First-principles data

1. VMoC2 (space group R-3m): RPBE density of electronic states g(E) within roughly 0.2 eV on either side of the Fermi level 0.553 states/eV per atom, average Fermi velocity 5.189 10⁵ m/s
2. NbP (space group F-43m): PBEsol density of electronic states g(E) within roughly 0.2 eV on either side of the Fermi level 1.009 states/eV per atom, E − E(I41md) 1082 meV/atom
3. In4N2PSb (space group Cm), +2% biaxial strain in the (001) plane, other dimensions held: r2SCAN density of electronic states g(E) within roughly 0.2 eV on either side of the Fermi level 0.188 states/eV per atom, strain energy Es 9.084 meV/atom, mean in-plane normal stress in the tension-positive convention 3.081 GPa
4. TaPF (space group Cmmm): PBEsol density of electronic states g(E) within roughly 0.2 eV on either side of the Fermi level 0.414 states/eV per atom
5. ordered Ta0.6Nb0.4Ru (space group P4/mmm), -2% biaxial strain in the (110) plane: PBEsol density of electronic states g(E) within roughly 0.2 eV on either side of the Fermi level 1.007 states/eV per atom, mean in-plane normal stress in the tension-positive convention -6.431 GPa
6. LiMg2 (space group P63/mmc), +1% uniaxial strain along [0001]: r2SCAN (remark: doubtful) density of electronic states g(E) within roughly 0.2 eV on either side of the Fermi level 0.364 states/eV per atom
7. Co (space group Fm-3m): RPBE density of electronic states g(E) within roughly 0.2 eV on either side of the Fermi level 1.092 states/eV per atom, average Fermi velocity 3.970 10⁵ m/s, DOS spin polarization near EF -73.20 %, maximum local spin moment 1.684 μB; vs expt.: Co (cubic close-packed (fcc), nanocrystalline, Fm-3m): ordered moment 1.8 μB (film, 21.6 nm, for Co, 300 K, SQUID magnetometry)
8. Au (space group Fm-3m): PBE density of electronic states g(E) within roughly 0.2 eV on either side of the Fermi level 0.281 states/eV per atom, average Fermi velocity 13.51 10⁵ m/s, G_VRH 20.62 GPa, Hill-averaged Young's modulus 59.07 GPa, elastic modulus C11 162.2 GPa, elastic modulus C12 137.9 GPa; vs expt.: shear modulus 27 GPa (approximate value), Young's modulus 74.5 GPa (fcc), C11 192.9 GPa (fcc, single crystal, 298 K), C12 157 GPa (single crystal, 298 K, adiabatic)